compound	symmetry	system	theory	remark	computed band gap Eg [eV]	experiment
Sn2Hf	I4/mmm, tetragonal	on the lattice of NbSn2	HISS	-	0.00	-
Co2IrNb	P4/mmm, tetragonal	-0.8% biaxial strain in the (110) plane	HSEsol	-	0.00	-
Sn2OFI	Cmme, orthorhombic	-	revM11	-	7.01	-
Ga3AlP2Sb2	Amm2	on the lattice of Ga3AlP2As2	DFT (LDA)	-	0.29	-
BiZnLiF6	P3, trigonal	-	DSH	-	8.47	-
Cu2AuSbS4	I-42m, tetragonal	-2% uniaxial strain along [001]	DFT-HSE06	doubtful	0.52	-
SnHf2S2Se4	P3m1, trigonal	+3% biaxial strain in the (0001) plane, other dimensions held	MS1	-	0.93	-
2H-silver aluminium oxide	-	-	DFT-PBEsol	-	1.57	AgAlO2 (Pna21): optical gap = 2.95 eV (at an unstated temperature, on a powder)